Computed values

crystal & symmetry & case & theory & remark & theoretical Eg [eV] & experiment \\
\hline
orthorhombic elemental chlorine (Cl) & #64 & +2.25% uniaxial strain parallel to [100] & GW (G0W0@HSE06) & doubtful: the step to a band edge, which was taken from another method's bands, may not hold here & 6.89 & - \\
ScCo2TaO6 & R3 & - & MGGAC & - & 0.00 & - \\
InGa2B2Sb5 & R3m & - & TASK & - & 0.00 & - \\
orthorhombic In3BP3As & #38 & - & sX-LDA & doubtful: the gap is so narrow that the bands may be crossed or inverted & 0.05 & - \\
cubic V6PdGa & #200 & cell parameters taken from Cr6PdGa & r2SCAN meta-GGA & - & 0.00 & - \\
hexagonal UReB3 & #194 & +3.6% isotropic strain within the (0001) plane & HSE06 hybrid DFT & - & 0.00 & - \\
orthorhombic Sr4Pt3P & #25 & - & DFT (PBEsol) & - & 0.00 & - \\
monoclinic Sn3HfSSe7 & #8 & - & evGW0@r²SCAN & - & 0.68 & - \\
tetragonal Ca3HfTiO7 & #107 & at p = 16 GPa & HSE06 hybrid DFT & - & 3.46 & - \\
orthorhombic SrFeRhAs2 & #22 & F222 atomic arrangement & HSE06 hybrid DFT & - & 0.00 & - \\
orthorhombic MnGe2SSe2 & #44 & - & r2SCAN meta-GGA & - & 0.28 & - \\
orthorhombic In2AlBAs4 & #38 & cell parameters taken from In2AlBP4 & TPSS & - & 0.00 & - \\
Ge2Si5C & P3m1 & at 3 GPa & M11-L & - & 0.00 & - \\
monoclinic VSeS & #6 & cell parameters taken from TaSeS & r²SCAN+D3(BJ) & - & 0.00 & - \\
Y2Ni2Zn & Immm & +0.75% shear strain between [100] and [010] & HSE06 hybrid DFT & - & 0.00 & - \\
tetragonal Pd4Au5 & #139 & - & mBEEF & - & 0.00 & - \\
trigonal Hf2ZrNbS8 & #156 & uniaxial ε_[1-100] = +1.6%, ε⊥ = 0 & HSE06+D3(BJ) & - & 0.00 & - \\
10H-carborundum & #156 & - & r2SCAN meta-GGA & - & 2.38 & SiC (6H, P63mc): band gap 2.86 eV (298 K, indirect) \\
tetragonal caesium uranate (Cs2UO4) & #139 & +1.5% isotropic strain within the (001) plane & HSE06 hybrid DFT & doubtful: the k-points may have missed a band edge, or a crossing of bands & 3.76 & - \\
monoclinic H8NC3Cl & #14 & +1.2% uniaxial strain parallel to [010] & DD-RSH-CAM & - & 9.33 & - \\
triclinic V2MoSe6 & #2 & C2/m atomic arrangement & BEEF-vdW & - & 0.00 & - \\
monoclinic RuZr5N5 & #12 & - & r2SCAN meta-GGA & - & 0.00 & - \\
rhombohedral In2Pb3S3Te3 & #160 & - & rVV10 & - & 0.00 & - \\
monoclinic Mg2HgS2Te & #8 & - & HSE06 hybrid DFT & - & 1.94 & - \\
rhombohedral CuMg3O4 & #166 & - & MS-PBEl & - & 0.00 & - \\
cubic Al4As3N & #221 & cell parameters taken from Ga4As3N & HSE06 hybrid DFT & - & 0.00 & - \\
Ag2ZnSiSe2Te2 & C2 & -1% uniaxial strain along [100] & HSE06 hybrid DFT & - & 1.22 & - \\
CoGe2 & C2/m & +1% biaxial strain in the (001) plane & r²SCAN+rVV10 & - & 0.00 & unstrained CoGe2 (phase not stated): band gap 0 eV (metallic, no gap) \\
orthorhombic Sc2TaCo & #44 & under biaxial strain of +2% in the (010) plane, other dimensions fixed & HSEsol & - & 0.00 & - \\
trigonal HfMoSe4 & #164 & - & r²SCAN+rVV10 & - & 0.00 & - \\
AsSe2 & C2/m & at 8 GPa & HSE06+D3(BJ) & - & 0.00 & - \\
rhombohedral tantalum(IV) oxide (TaO2) & #166 & - & rVV10 & - & 0.00 & TaO2 (P42/mnm): band gap 0.3 eV (film, spectroscopic ellipsometry) \\